Simulation summary

Task: estimate the HSE06 hybrid DFT result for Nb2IrRh (space group P4/mmm).
Answer: calculated band gap 0.00 eV

Q: What does HSE06 hybrid DFT give for BaPbTi3O8 (space group Cm)?
A: The volume per atom is 14.4 Å³ per atom.

Task: estimate the r2SCAN meta-GGA result for LiMgPtSn (space group F-43m).
Answer: volume per atom 16.7 Å³ per atom
Experiment gives it a volume of 16.36 Å³/atom (diffraction).

Task: estimate the PET-MAD-S 1.6 (machine-learned potential) result for LaHf2Zn3In6 (space group C2/m).
Answer: bulk modulus K 73 GPa

Q: What does PET-OMat-S (machine-learned potential) give for VTaNbC3 (space group P-3m1)?
A: The bulk modulus K is 290 GPa.

Task: estimate the r²SCAN50 result for In4P3Sb (space group R3m).
Answer: calculated band gap 2.02 eV

Q: What does HSE06 hybrid DFT give for Mg2Co3Ga (space group R-3m) (remark: doubtful; without LO-TO splitting)?
A: The highest-frequency Γ mode without LO–TO splitting is 325 cm^-1.

Q: What does r2SCAN meta-GGA give for PdAl2 (space group Fm-3m) (+6.75% shear deformation between [110] and [001]) (remark: without LO-TO splitting)?
A: The highest-frequency Γ mode without LO–TO splitting is 285 cm^-1.

Task: estimate the DFT-LDA result for HfSn2O6 (space group P-31m) (ε_[0001] = -1.2%, uniaxial).
Answer: calculated minimum direct energy gap 2.862 eV

Q: What does MGGAC give for AuGaSe2 (space group P42/m)?
A: The hole effective mass (harmonic mean over directions) is 1.088 m0.

Task: estimate the PET-OMat-S (machine-learned potential) result for Ni2CuAl3 (space group Cmmm).
Answer: lowest optical-branch frequency at the BZ center (negative for an imaginary mode) 74.73 cm^-1

Q: What does r2SCAN meta-GGA give for Ag2ZnGeSe2Te2 (space group C2) (remark: doubtful: the gap is so narrow that the bands may be crossed or inverted)?
A: The calculated minimum direct energy gap is 0.142 eV.

Q: What does rVV10 give for MoReS3Te (space group P3m1)?
A: The elastic modulus C33 is 57.67 GPa, the elastic modulus C44 is 11.81 GPa and the ν_VRH is 0.262.

Q: What does HISS give for MoV2N (space group C2/m)?
A: The calculated band gap is 0.00 eV.

Q: What does PET-OMat-S (machine-learned potential) give for Zr4PtGa (space group I422) (remark: without LO-TO splitting)?
A: The highest-frequency Γ mode without LO–TO splitting is 228 cm^-1.

Task: estimate the r2SCAN meta-GGA result for TaVCN (space group P63mc).
Answer: intrinsic resistivity at 300 K 47.1 μΩ-cm

Q: What does DFT-LDA give for CaMgGe (space group F-43m)?
A: The effective mass of electrons is 0.36 m0.

Q: What does DFT (PBEsol) give for BeCu2Br4 (space group I-42m)?
A: The volume per atom is 22.9 Å³ per atom.

Q: What does r2SCAN meta-GGA give for TaPt (space group Amm2)?
A: The formation energy per atom is -0.55 eV atom⁻¹.

Task: estimate the r²SCAN+D3(BJ) result for HfPtS4 (space group P-3m1) ((0001)-plane biaxial strain: -1%) (remark: without LO-TO splitting).
Answer: highest-frequency Γ mode without LO–TO splitting 348 cm^-1

Task: estimate the HSE06 hybrid DFT result for CaAg3Zn2 (space group Cmmm).
Answer: N(E) within ~0.2 eV of E_F 0.406 states/eV per atom

Q: What does r2SCAN meta-GGA give for ZnSnP2 (space group P-4m2) (at 8 GPa)?
A: The volume strain ε_V is -8.461 %.

Task: estimate the r2SCAN meta-GGA result for Ti4Ta4SiGe3 (space group Amm2) (in the Zr4Ta4SiGe3 lattice) (remark: without LO-TO splitting).
Answer: highest-frequency Γ mode without LO–TO splitting 303 cm^-1

Task: estimate the GAM result for ScBiAs2O8 (space group Pnc2) (remark: doubtful: it includes the strain energy of another functional's geometry).
Answer: formation energy per atom -1.54 eV atom⁻¹

Task: estimate the rev-vdW-DF2 result for Zr4Ta4Se3S (space group I4mm) (in the Ti4Ta4Se3S lattice).
Answer: N(E) within ~0.4 eV of E_F 0.492 states/eV per atom

Task: estimate the PET-OMAD-S (machine-learned potential) result for CaMoSe4 (space group I41/a).
Answer: lowest optical-branch frequency at the BZ center (negative for an imaginary mode) 20.55 cm^-1

Task: estimate the AM05 result for NaSnAlF6 (space group P1).
Answer: volume per atom 14.4 Å³ per atom

Q: What does SG4 give for CsSnGaF6 (space group P1) (ε_[001] = -1.2%, uniaxial)?
A: The volume per atom is 18.6 Å³ per atom.

Q: What does LAK give for CsCl-type PdIn (uniaxial [111] strain of +2.25%, laterally clamped)?
A: The N(E) within ~0.2 eV of E_F is 0.341 states/eV per atom, the mean carrier speed at the Fermi energy is 10.52 10⁵ m/s, the strain energy is 3.714 meV atom⁻¹ and the uniaxial stress (+ tensile, − compressive) is 3.319 GPa.

Q: What does r2SCAN meta-GGA give for NaCuHgSnS4 (space group I-4) (in the AgCuHgSnS4 lattice) (remark: without LO-TO splitting)?
A: The highest-frequency Γ mode without LO–TO splitting is 352 cm^-1.

Task: estimate the HISS+SOC result for Pd7Hg (space group Fm-3m).
Answer: N(E) within ~0.2 eV of E_F 1.053 states/eV per atom

Q: What does HSE06 hybrid DFT give for MgPb2SnTeS3 (space group Pm)?
A: The calculated band gap is 0.70 eV.